Calculated properties

* orthorhombic NbTa (space group Cmmm): MACE-MPA-0 (machine-learned potential) volume 18.3 Å³ per atom
* fcc Rn: r2SCAN+D4+SOC calculated smallest direct gap 4.401 eV
* Zn4BiAs2 (space group P1): DFT-r2SCAN calculated band gap 0.00 eV
* orthorhombic Bi$_{4}$Cd$_{3}$MgNb$_{4}$ (space group Amm2), keeping the MgCd$_{3}$Hf$_{4}$Bi$_{4}$ lattice: r2SCAN-L (remark: doubtful) density of states within about 0.4 eV of the Fermi level 0.510 states/eV per atom
* CoPdZrSi2 (space group F222), F222 order: DFT-HSE06 (remark: doubtful: it includes the strain energy of another functional's geometry) formation energy -0.74 eV per atom
* monoclinic niobium diarsenide (space group C2/m), (100) in-plane biaxial strain of -3%: DFT (LDA) volume 16.7 Å³ per atom [expt.: unstrained NbAs2 (C2/m): volume 18.01 Å³/atom (295 K, diffraction)]
* In3B2Sb5 (space group I-4m2): DFT (LDA) density of states within about 0.2 eV of the Fermi level 0.114 states/eV per atom
* tetragonal BaP$_{4}$Re$_{4}$Y (space group P4/mmm), P = 3 GPa: HSE12s calculated band gap 0.00 eV